Computed values

With DFT (LDA), we obtain for Ga2AgAu2La (space group P-3m1) a density of electronic states g(E) within roughly 0.2 eV on either side of the Fermi level of 0.518 states/eV per atom. With r2SCAN+D3(BJ), we obtain for C6H8N10O10 (space group P-1) (+1.6% equibiaxial strain in (010)) a calculated direct gap E_g,dir of 2.668 eV. Experimentally, PbU (I41/amd) has a volume of 27.57 Å³/atom (diffraction). With DFT (r2SCAN), we obtain for PbU (space group Pm-3m) a volume per atom of 28.3 Å³ per atom. When Ga2Te5 (I4/m) is measured, the smallest direct gap is 1.36 eV (film, optical absorption corrected for scattering). With hybrid DFT (HSE06), we obtain for Ga2Te5 (space group I4/m) ([100] axis strained uniaxially by +3%) a calculated band gap E_g of 1.67 eV. Calculations on C4H4O2 (space group P21) (at a pressure of 2 GPa) with SOGGA11 yield an effective mass of electrons of 2.24 m_0. Calculations on CuNaSe (space group Cmme) (+1% equibiaxial strain in (001)) with hybrid DFT (HSE06) yield a calculated band gap E_g of 2.87 eV. Calculations on SbAl7P2As6 (space group Pm) with PET-OMAD-S (machine-learned potential) yield a volume per atom of 23.0 Å³ per atom. Calculations on Nb2CaKO6 (space group Cmmm) with DFT (r2SCAN) yield a unit cell dimension a of 7.916 Å, a unit-cell edge length b of 8.006 Å, a length of lattice vector c of 3.998 Å, a ρ of 4.731 g/cm³ and an average nearest-neighbor distance of 2.132 Å. With MACE-MPA-0 (machine-learned potential), we obtain for BiIn2Sr2 (space group Cmmm) (remark: doubtful: it relaxed to a cell whose proportions differ from the given one's by over 8%) a volume per atom of 32.9 Å³ per atom. With HSE06+D3(BJ), we obtain for monoclinic CBr4 (remark: without LO-TO splitting) a highest phonon wavenumber at q = 0 (without LO–TO splitting) of 696 cm⁻¹. With hybrid DFT (HSE06), we obtain for TiScPbBaO6 (space group F-43m) a wavenumber of the lowest-lying optical phonon at the Brillouin zone centre (negative if imaginary) of -574.4 cm⁻¹. In the lab, SnBa3O (Pm-3m) shows a volume of 32.34 Å³/atom (diffraction). With WC, we obtain for antiperovskite SnBa3O a volume per atom of 31.5 Å³ per atom. As measured, unstrained MnB2 (P6/mmm) has a band gap of 0 eV (a metal, no gap). With HISS, we obtain for AlB2-type MnB2 (space group P6/mmm) (+3.38% shear strain between [1-100] and [0001]) a calculated band gap E_g of 0.00 eV. With PET-OMat-S (machine-learned potential), we obtain for Y8C2BiPb3 (space group Amm2) a volume per atom of 26.7 Å³ per atom. With PBEsol+SOC, we obtain for Cu5Co (space group Cmmm) (at a pressure of 5 GPa) a magnetization M of 0.19 μ_B/atom. With hybrid DFT (HSE06), we obtain for In3Sb2As (space group I4/mmm) ([110] axis strained uniaxially by +0.8%) a calculated band gap E_g of 0.00 eV. Calculations on Ni2SrO3 (space group Cmmm) with BEEF-vdW (remark: doubtful) yield a magnetization M of 0.14 μ_B/atom. Calculations on CdAlNO (space group Pmc21) with LAK yield an effective mass of electrons of 0.26 m_0. With DFT (PBEsol), we obtain for Pd3RuGe2Si2 (space group P4mm) (under biaxial strain of +1.5% in the (001) plane, other dimensions fixed) an average nearest-neighbor distance of 2.496 Å, a shortest Pd–X distance (X in the first shell) of 2.476 Å and a maximum first-shell bond length around palladium of 2.988 Å. Calculations on VFeIrNi (space group Pmmm) (-0.5% biaxial strain in the (001) plane) with MACE-MPA-0 (machine-learned potential) yield a strain energy E_s of 0.691 meV atom⁻¹ and a mean in-plane stress σ_∥ (positive = tensile) of -1.789 GPa. Calculations on FeMnLu3Sb3O14 (space group R-3m) with hybrid DFT (HSE06) (remark: not the ground state) yield a magnetization M of 0.41 μ_B/atom. With DFT (PBEsol), we obtain for LaAg2Pb2 (space group I4/mmm) a density of electronic states g(E) within roughly 0.2 eV on either side of the Fermi level of 0.283 states/eV per atom. With HSE06+D3, we obtain for Bi2Ag2O2SSe (space group P4mm) a calculated band gap E_g of 1.21 eV. Calculations on Mg2CdZn2O5 (space group I-4m2) with DFT (r2SCAN) yield a volume per atom of 12.6 Å³ per atom.